DFT results

With evGW@r2SCAN, we obtain for monoclinic K$_2$LaSbTe$_3$S [Pm, No. 6] a computed band gap of 2.51 eV.
Calculations on CoAu4Cu5 [P3m1] with LAK yield a computed band gap of 0.00 eV.
Calculations on Nb2O5 [Pmma] with LDA yield a computed band gap of 1.16 eV. When Nb2O5 (phase not stated) is measured, the band gap is 3.48 eV.
Calculations on trigonal Hf$_4$SnS$_7$Se$_3$ [P3m1, No. 156] (+0.8% uniaxial strain along [11-20]) with rev-vdW-DF2 yield a computed band gap of 0.40 eV.
With HSE, we obtain for Ag2BiPO6 [C2/m] a computed band gap of 1.67 eV.
With HSE, we obtain for Al4SiC4 [P63mc] a computed band gap of 1.96 eV. In the lab, it shows a band gap of 2.5 eV (hexagonal wurtzite-type Al4SiC4, phase modulated spectroscopic ellipsometry).
With HSE, we obtain for monoclinic ordered Sr$_{0.5}$Ca$_{0.5}$PdIn$_2$Si [C2, No. 5] a computed band gap of 0.00 eV.
With GLLB-SC, we obtain for orthorhombic Pb$_2$ZnS$_2$Se [Cmc2$_1$, No. 36] (-0.5% biaxial strain in the (001) plane) a computed band gap of 2.07 eV.
With HSE06+D3(BJ), we obtain for 1T-SiTe2 [P-3m1] (+1.5% uniaxial strain along [11-20]) a computed band gap of 0.00 eV.
Calculations on monoclinic AuPTe [Cm, No. 8] (+1.2% uniaxial strain along [010]) with GGA-PBEsol yield a computed band gap of 0.00 eV.
Calculations on Bi4Te4SeS [P2/m] (-1.5% uniaxial strain along [010]) with HSE06+D3 yield a computed band gap of 0.77 eV.
With HISS+SOC, we obtain for monoclinic Hf$_2$ZrVMn$_2$Si$_4$ [Cm, No. 8] (+2.4% uniaxial strain along [010]) a computed band gap of 0.00 eV.
With LDA, we obtain for monoclinic ordered GeSe$_{0.75}$Te$_{0.25}$ [Pm, No. 6] (+1.6% uniaxial strain along [010]) a computed band gap of 0.61 eV.
Calculations on rhombohedral Fe$_3$Pb$_2$ [R$\bar{3}$m, No. 166] with r²SCAN yield a computed band gap of 0.00 eV.
Calculations on WO3 [R-3c] (on the lattice of IrO3) with evGW0@r2SCAN yield a computed band gap of 2.61 eV. When WO3 (P21/c) is measured, the band gap is 2.8 eV (n-type).
Calculations on PbSn2Mg2Te5 [I4mm] with r²SCAN yield a computed band gap of 0.54 eV.
With HSEsol, we obtain for C16H4Br4N4 [P-1] (+2.4% biaxial strain in the (100) plane) a computed band gap of 2.31 eV.
With LDA, we obtain for Pt2Zr2Te3Se5 [Pm] (+1.6% strain applied along the [010] axis) a computed band gap of 0.00 eV.
With M06-SX, we obtain for Cs2I6U [#164] a computed band gap of 3.16 eV.
Calculations on PtInSi [P4/nmm] (+1.5% uniaxial strain along [110]) with HSE yield a computed band gap of 0.00 eV.
With GW (G₀W₀@PBE), we obtain for monoclinic ordered Sn$_{0.25}$Ge$_{0.75}$O$_2$ [C2/m, No. 12] (+2% uniaxial strain along [100], other dimensions held) a computed band gap of 2.90 eV.
Calculations on Ge3Si [C2/m] (+1.5% uniaxial strain along [100], other dimensions held) with HSE06@PBE yield a computed band gap of 0.85 eV.
With HSE, we obtain for trigonal ordered Sn$_{1.5}$Si$_{0.5}$Pb [P3m1, No. 156] a computed band gap of 0.00 eV.
Calculations on tetragonal HfPtMn [I4mm, No. 107] with HISS yield a computed band gap of 0.00 eV.
With HSE, we obtain for orthorhombic LiMoPO [Pmma, No. 51] (+1.2% biaxial strain in the (100) plane) a computed band gap of 0.00 eV.
Calculations on monoclinic C$_6$H$_{10}$O$_6$ [C2, No. 5] (at 6 GPa) with evGW0@r2SCAN yield a computed band gap of 7.84 eV.
With HSE, we obtain for trigonal IrAgCu$_2$Al$_4$ [P3m1, No. 156] (+1.6% uniaxial strain along [0001]) a computed band gap of 0.00 eV.
With PBEsol+D3(BJ), we obtain for monoclinic AgAlSTe [C2, No. 5] (C2 order) a computed band gap of 1.16 eV.
With HSE, we obtain for NaGaTe2 [P-4m2] (lattice fixed to that of AgGaTe2) a computed band gap of 1.33 eV.
With WC, we obtain for LaTiPt2Ge2 [P-3m1] a computed band gap of 0.00 eV.
With GW (G₀W₀@r2SCAN), we obtain for hexagonal ordered PbSe$_{0.8}$Te$_{0.2}$ [P6$_3$/mmc, No. 194] a computed band gap of 1.32 eV.
With GGA-PBEsol, we obtain for Mn2Ag2AsS6 [C2/m] (no spin) a computed band gap of 0.00 eV.